Simulation summary

HfZr₄O₁₀ (I4/m, tetragonal), +0.5% biaxial strain in the (100) plane by SevenNet-l3i5 (machine-learned potential) → E_strain 0.777 meV per atom, ⟨σ∥⟩ (tension positive) 2.208 GPa
Si₃GeO₈ (C2, monoclinic), +2.25% shear strain between [010] and [001] by DFT (PBEsol) → direction-averaged hole mass mh (harmonic mean) 2.422 m₀, E_strain 1.270 meV per atom, shearing stress 1.225 GPa
WSSe, ultrathin sheet by WC → calculated energy band gap 0.00 eV
Sc4GeO8 (C2/m) by SevenNet-l3i5+D3(BJ) (machine-learned potential) → Hill-averaged shear modulus GH 50.86 GPa, Young's modulus (Voigt–Reuss–Hill average) 134.3 GPa, Poisson's ratio (Hill) 0.320, aggregate compressional wave velocity VP 6.900 km/s, speed of sound (shear waves, polycrystal) 3.551 km/s, elastic-constant Debye temperature TD 516.5 K
Ga₅AlP₆ (C222, orthorhombic), -1.2% biaxial strain in the (001) plane by DFT (PBEsol) → atomic volume 19.9 Å^3/atom
3R-MoS2 (R3m), +0.8% uniaxial strain along [11-20] by PET-OMAD-S+D3(BJ) (machine-learned potential) → atomic volume 16.2 Å^3/atom; vs expt.: unstrained MoS2 (R3m): volume = 17.73 Å³/atom (diffraction)
MgCuZn₄O₆ (P3m1, trigonal), at 8 GPa by PBE+D3(BJ) (remark: doubtful: the run may have ended in a false, metastable or unconverged electronic or spin state) → near-Fermi-level density of states (DOS, window half-width ≈ 0.4 eV) 0.247 states/eV per atom, maximum site-projected spin moment 0.002 μB
fluorite-type HgF₂ by DFT (r2SCAN) → Hill-averaged shear modulus GH 18.55 GPa, Young's modulus (Voigt–Reuss–Hill average) 52.57 GPa, c11 158.8 GPa, c12 79.10 GPa, c44 10.49 GPa